Simulation summary

## Mg₇Bi (P6̄m2, no. 187)
r²SCAN results
volume: 23.4 Å³ per atom

## MgSb2H4F16 (P-1)
r2SCAN+rVV10 results
volume: 11.4 Å³ per atom

## Y₂ScAuN (P4/mmm, no. 123)
r²SCAN results
volume: 19.9 Å³ per atom

## Cs₂VO(P₂O₇) (Pnma, no. 62)
r2SCAN+U results
volume: 17.9 Å³ per atom
measured: volume = 17.62 Å³/atom (diffraction)